OFR2 predicts that RuSi4Zr4 (space group C2/m) has a density of states within about 0.2 eV of the Fermi energy of 0.465 states/eV per atom.
HSE06 hybrid DFT predicts that Ba2O6PbTi (space group Fm-3m) (ε_biax = +3% in the (001) plane) has a calculated Eg (direct) of 2.586 eV.
Stillinger-Weber (force field) predicts that Cd3ZnSSe3 (space group P3m1) has an atomic volume of 25.5 Å^3/atom.
GLLB-SC gives BrI2PbTl (space group Pmmm) a conduction-band effective mass of 0.64 m₀.
r2SCAN meta-GGA gives WC-type TaC (space group P-6m2) a theoretical density of 13.93 g/cm³, an average distance from each atom to its closest neighbor of 2.267 angstrom, a unit cell dimension a of 3.046 angstrom, a lattice constant c of 2.861 angstrom and an average Ta-site bond length (6 nearest neighbors) of 2.267 angstrom. When TaC (NaCl type, Fm-3m) is measured, the density is 14.5 g/cm³ (X-ray density).
MACE-MPA-0 (machine-learned potential) predicts that CsGeSb (space group P63mc) (on the lattice of CsSnSb) has an incompressibility of 7 GPa.
PET-MAD-S 1.6 (machine-learned potential) gives Zr6AgAu (space group Pm-3) an atomic volume of 21.1 Å^3/atom.
HSE06 hybrid DFT predicts that BaMnZnF6 (space group P312) has a maximum site-projected spin moment of 4.645 Bohr magnetons.
DD-r²SCANH predicts that Al2SnTe (space group I-42d) (same cell size and shape as Al2SnSe) has a calculated band-gap energy of 1.50 eV.
DFT (PBEsol) predicts that SrCuSF (space group P4/nmm) (-2.4% uniaxial strain along [001]) has a conduction-band effective mass of 0.32 m₀.
r2SCAN meta-GGA predicts that B4V3 (space group Immm) (at 6 gigapascals) has an atomic volume of 8.3 Å^3/atom. Experimentally, B4V3 (Immm) at ambient pressure has a volume of 8.62 Å³/atom (295 K, diffraction).
BLYP gives As5La6P (space group C2/m) a density of states within about 0.4 eV of the Fermi energy of 0.142 states/eV per atom.
r2SCAN meta-GGA gives GaSe2Te2TlZn (space group C2) a lowest optical phonon frequency at Γ (imaginary shown as negative) of 47.89 cm^-1.
rVV10 gives C10H11NTe (space group P-1) (at 1 gigapascals) a calculated band-gap energy of 2.55 eV.
HSE06 hybrid DFT predicts that CuMn2NbO6 (space group R3) has an isotropic shear modulus μ (Hill approximation) of 45.14 GPa, a Hill Young's modulus EH of 120.8 GPa, a maximum site-projected spin moment of 4.383 Bohr magnetons, a ν_VRH of 0.339, a vL (polycrystal) of 5.828 km s⁻¹ and a polycrystalline shear wave velocity of 2.880 km s⁻¹.
DFT (PBEsol) gives Co2CuSn2 (space group Pmma) (ε_biax = +1.6% in the (100) plane) a density of states within about 0.2 eV of the Fermi energy of 0.693 states/eV per atom, a spin polarization near the Fermi level of -19.81 %, a maximum site-projected spin moment of 0.378 Bohr magnetons, a strain-induced change in total energy of 6.539 meV/atom and a mean in-plane stress (negative in compression) of 4.533 GPa.